| crystal | space group | case | theory | remark | result | lab value |
|---|---|---|---|---|---|---|
| GaIrMgZr | F-43m, No. 216 | - | r²SCAN | - | ΔHf -0.7 eV/atom | - |
| LiRuF6 | R-3 | - | PBEsol+DMFT | - | largest screened d-shell local moment in the paramagnetic phase 2.597 μB; largest instantaneous d-shell magnetic moment 2.826 μB | - |
| As3Cd2GePSi | P1, No. 1 | - | HSE06 | doubtful: it includes the strain energy of another functional's geometry | E_mix (ref. Cd2GeSiP4 and Cd2GeSiAs4, both I-4) 2.861 meV/atom | - |
| HfO8TiZr2 | P-42m, No. 111 | -0.5% biaxial strain in the (100) plane | optB86b-vdW | - | calculated energy gap 3.4 eV | - |
| yttrium pyrogermanate | P21/m, No. 11 | - | r²SCAN+D3(BJ)-ATM | - | cell volume per atom 14 Å³ per atom | Y2Ge2O7 (P41212): volume 13.02 Å³/atom (diffraction) |
| Al2As2InN | I-4m2, No. 119 | +2% biaxial strain in the (001) plane | r²SCAN | - | E_strain 6.613 meV/atom; mean in-plane stress (negative in compression) 2.779 GPa | - |
| AgBiCa | F-43m, No. 216 | - | r²SCAN+D3(BJ) | - | cell volume per atom 27 Å³ per atom | - |
| Ag2AuZr | I-4m2, No. 119 | - | PBEsol | - | orientationally averaged ρλ figure of merit 11.56 10⁻¹⁶ Ω m²; basal-plane ρλ 10.23 10⁻¹⁶ Ω m²; ρ0λ along c 15.63 10⁻¹⁶ Ω m²; Hill-averaged Poisson ratio 0.398; longitudinal wave velocity of the polycrystalline aggregate 3.943 km/s; aggregate shear-wave velocity VS 1.624 km/s | - |